When CuInTe2 (space group R3m, #160) is calculated with PET-OMAD-S (machine-learned potential), the bulk modulus B_0 is 46 GPa. In experiments on CuInTe2 (I-42d), the bulk modulus is 45.4 GPa. We ran r2SCAN on Co2Ir3Ti3 (space group P-62m, #189) (-1.2% [0001] uniaxial strain) and found that its atomic volume is 13.6 Å^3/atom. We ran HSE06 on K2Na2OSe (space group P4mm, #99) ((100) biaxial strain, ε = +1.6%) and found that its theoretical E_g is 2.65 eV. We ran HISS+SOC on AgCd3La2 (space group P-6m2, #187) (constrained to the La2AgIn3 lattice) and found that its DOS within ~0.2 eV of E_F is 0.880 states/eV per atom. We ran PBEsol on In3Al2N4As (space group R3m) (-1% biaxial strain in the (10-10) plane) (remark: without LO-TO splitting) and found that its ω_max(Γ) is 724 cm⁻¹. We ran HISS on LuSnTi (space group P4/nmm, #129) and found that its theoretical E_g is 0.00 eV. We ran LDA on CaSSeSn (space group Pmm2, #25) and found that its heat of formation is -1.33 eV atom⁻¹. When Ag2F5Sc (space group Immm, #71) is calculated with LDA (remark: doubtful: it includes the strain energy of another functional's geometry), the heat of formation is -2.55 eV atom⁻¹.